Simulation summary

PBEsol run on SrTiO3 in R-3, No. 148, (10-10) plane strained biaxially by +3%, remaining dimensions unchanged (remark: without LO-TO splitting) finished: highest optical phonon frequency at Γ = 658 cm⁻¹; vs experimental value: unstrained SrTiO3 (cubic perovskite, Pm-3m): highest zone-centre phonon 546.1 cm⁻¹ (single crystal, 300 K, FTIR reflectivity)
PBEsol run on ordered Ge0.5Si2.5C in R3m, No. 160 (remark: without LO-TO splitting) finished: highest optical phonon frequency at Γ = 738 cm⁻¹
r²SCAN run on V8Rh in I4/mmm, -1.2% uniaxial strain along [001] (remark: without LO-TO splitting) finished: highest optical phonon frequency at Γ = 330 cm⁻¹
PBEsol run on LuRuIn5 in P4/mmm, No. 123 (remark: without LO-TO splitting) finished: highest optical phonon frequency at Γ = 209 cm⁻¹
r²SCAN run on CaZn3In in I4mm, No. 107, using the BaZn3In cell parameters (remark: without LO-TO splitting) finished: highest optical phonon frequency at Γ = 146 cm⁻¹
r²SCAN run on ScCoIr2B2 in Cccm, No. 66, (010) plane strained biaxially by +2%, remaining dimensions unchanged (remark: without LO-TO splitting) finished: highest optical phonon frequency at Γ = 771 cm⁻¹
r²SCAN+D3(BJ) run on InSiTe3 in P-31m, No. 162, (0001) plane strained biaxially by +2.4%, remaining dimensions unchanged (remark: without LO-TO splitting) finished: highest optical phonon frequency at Γ = 485 cm⁻¹
PBEsol run on Z-phase NbCrN (remark: without LO-TO splitting) finished: highest optical phonon frequency at Γ = 583 cm⁻¹
BEEF-vdW run on CsCl-type RhIn, (001) biaxial strain, ε = -1% (remark: without LO-TO splitting) finished: highest optical phonon frequency at Γ = 165 cm⁻¹
PET-MAD-S 1.6 (machine-learned potential) run on YHfSb in P4/nmm (remark: without LO-TO splitting) finished: highest optical phonon frequency at Γ = 170 cm⁻¹
PBEsol run on AuSnBi in F-43m, No. 216 (remark: without LO-TO splitting) finished: highest optical phonon frequency at Γ = 96 cm⁻¹
r²SCAN run on Ag2CdVTe4 in I-42m, No. 121 (remark: without LO-TO splitting) finished: highest optical phonon frequency at Γ = 261 cm⁻¹
PBEsol run on Hg4SSeTe2 in I-42m (remark: without LO-TO splitting) finished: highest optical phonon frequency at Γ = 234 cm⁻¹
EAM (force field) run on W10AgAu in C2/m (remark: without LO-TO splitting) finished: highest optical phonon frequency at Γ = 230 cm⁻¹
r²SCAN+rVV10 run on PbO in Pnma, No. 62 (remark: without LO-TO splitting) finished: highest optical phonon frequency at Γ = 533 cm⁻¹
PBEsol run on Tl2BaSn2Te4 in C2/m (remark: without LO-TO splitting) finished: highest optical phonon frequency at Γ = 144 cm⁻¹
HSE06 run on CaScAg2Pb2 in P-3m1, No. 164, using the CaScCu2Pb2 cell parameters (remark: without LO-TO splitting) finished: highest optical phonon frequency at Γ = 218 cm⁻¹
PBEsol run on SrAu2 in Fd-3m, No. 227 (remark: without LO-TO splitting) finished: highest optical phonon frequency at Γ = 162 cm⁻¹
PBEsol run on Rh2InSn in P4/mmm, No. 123 (remark: without LO-TO splitting) finished: highest optical phonon frequency at Γ = 200 cm⁻¹
r²SCAN run on AgAlSe2 in P-4m2 (remark: without LO-TO splitting) finished: highest optical phonon frequency at Γ = 395 cm⁻¹
PET-OMAD-S (machine-learned potential) run on η-AuSn4 in Ccce, No. 68, ε = +1.6% along [100], all other strain components zero (remark: without LO-TO splitting) finished: highest optical phonon frequency at Γ = 134 cm⁻¹
PET-OMat-S (machine-learned potential) run on BaPdAgGa in R3m, No. 160 (remark: without LO-TO splitting) finished: highest optical phonon frequency at Γ = 165 cm⁻¹
SevenNet-l3i5+D3(BJ) (machine-learned potential) run on LiSr2AsO in P4/mmm (remark: without LO-TO splitting) finished: highest optical phonon frequency at Γ = 443 cm⁻¹
r²SCAN+D3(BJ)-ATM run on BaRhO6I in P312 (remark: without LO-TO splitting) finished: highest optical phonon frequency at Γ = 668 cm⁻¹